DFT results

Within MN12-SX, GeSi3 (Pmmn) is found to have a computed E<sub>gap</sub> of 1.0 eV. Within HISS, Co<sub>4</sub>CuAgAl<sub>2</sub> (Cmmm) ((001) in-plane biaxial strain of +3%) is found to have a computed E<sub>gap</sub> of 0.0 eV. Ru4Al3Ge (P4/mmm) (on the lattice of Fe4Al3Ge) was studied in HSE, where its computed E<sub>gap</sub> equals 0.0 eV. low-temperature orthorhombic sodium cyanide (Pmmn) was studied in GGA-PBEsol, where its computed E<sub>gap</sub> equals 5.0 eV. CoPdGe<sub>4</sub> (R-3m) was studied in r2SCAN+rVV10, where its computed E<sub>gap</sub> equals 0.0 eV. Ba<sub>2</sub>MgS<sub>2</sub>BrCl (I4mm) was studied in WC, where its computed E<sub>gap</sub> equals 2.4 eV. LaAuSO2 (P21) (-2.4% biaxial strain in the (001) plane) was studied in GW (G0W0@PBE), where its computed E<sub>gap</sub> equals 2.5 eV. ScGaAl (P4/nmm) was studied in GGA-PBEsol, where its computed E<sub>gap</sub> equals 0.0 eV. post-perovskite calcium ruthenium trioxide was studied in r²SCAN (remark: doubtful: a missing or small moment may come from starting with too little spin, or none), where its computed E<sub>gap</sub> equals 0.0 eV. Experimentally, CaRuO3 (Pnma) has a band gap of 0 eV (a metal, no gap). Ir<sub>4</sub>Ni<sub>2</sub>AlIn<sub>5</sub> (I4/mmm) was studied in HSEsol, where its computed E<sub>gap</sub> equals 0.0 eV. MoSeTe (Pm) was studied in LAK, where its computed E<sub>gap</sub> equals 1.0 eV. Within GGA-PBEsol, AgCNS (Cm) is found to have a computed E<sub>gap</sub> of 2.1 eV. When AgCNS (C2/c) is measured, the band gap is 3.4 eV (powder, nanostructure, diffuse reflectance). Within HISS, AgBC<sub>4</sub>N<sub>4</sub> (silver tetracyanoborate) (P-43m) (uniaxial [001] strain of -3%, laterally clamped) is found to have a computed E<sub>gap</sub> of 6.6 eV. CsRbBi<sub>2</sub>S<sub>4</sub> (C2) was studied in r²SCAN, where its computed E<sub>gap</sub> equals 2.1 eV. Within HSE, CsAcTeSe (R3m) (under uniaxial strain of -1% in the [11-20] direction) is found to have a computed E<sub>gap</sub> of 2.7 eV. Within HSE, NaZnSH (R-3m) is found to have a computed E<sub>gap</sub> of 4.0 eV. BeMg<sub>3</sub>TeS<sub>3</sub> (Cm) was studied in HSE, where its computed E<sub>gap</sub> equals 2.4 eV. Within GW (G0W0@r2SCAN), Se<sub>2</sub>I<sub>2</sub>BrCl (P1) is found to have a computed E<sub>gap</sub> of 2.1 eV. orthorhombic tin monosulfide (Pnma) ((100) in-plane biaxial strain of +1%) was studied in GGA-PBEsol (remark: doubtful: it relaxed to a cell whose proportions differ from the given one's by over 8%), where its computed E<sub>gap</sub> equals 0.7 eV. Experimentally, unstrained SnS (herzenbergite, Pnma) has a band gap of 1.1 eV (indirect). Within HISS, hexagonal palladium monotelluride (under uniaxial strain of -1.5% in the [0001] direction) is found to have a computed E<sub>gap</sub> of 0.0 eV. Experimentally, unstrained PdTe (P63/mmc) has a band gap of 0 eV (a metal, no gap). Zr2SSe3 (P-3m1) was studied in r2SCAN+rVV10, where its computed E<sub>gap</sub> equals 0.7 eV. Within HSE, Sr2Ca2Ru4SiGe3 (I4mm) (+0.8% biaxial strain in the (001) plane) is found to have a computed E<sub>gap</sub> of 0.0 eV. Within TASK, ZnHfO3 (R3c) is found to have a computed E<sub>gap</sub> of 5.4 eV. InS (indium monosulfide) (R-3m) was studied in N12-SX, where its computed E<sub>gap</sub> equals 1.8 eV. Experiment gives InS (orthorhombic, Pnnm) a band gap of 2.11 eV (single crystal, 10 K, optical absorption).